| crystal | symmetry | experiment | method | volume [Å³ per atom] |
|---|---|---|---|---|
| MgPdSi | P4/nmm | - | DFT-r2SCAN | 17 |
| Li5CrMn3As4 | Cm | - | DFT-r2SCAN | 17 |
| Rb₂AgBr₃ | Pnma | - | HSEsol | 34 |
| Ba₂ZnBi₂ | Pmmn | Ba2ZnBi2 (Ibam): volume = 36.96 Å³/atom (200 K, diffraction) | DFT-r2SCAN | 38 |
| NaPt₂Be | P6₃/mmc | - | r2SCAN+rVV10 | 15 |
| Li₂BaTe₂ | P3̄m1 | - | HSEsol | 30 |
| LaIr₂AlSi | I4mm | - | DFT-PBE | 18 |
| CoS₂ | Pnnm | CoS2 (Pa-3): volume = 14.16 Å³/atom (295 K, diffraction) | DFT-r2SCAN | 14 |